Computed values

Task: estimate the HSEsol result for tetragonal BiOI in P4/nmm.
Answer: length of lattice vector a 3.951 Å and lattice constant c 9.382 Å
Measurements on it find a = 3.996 Å (powder).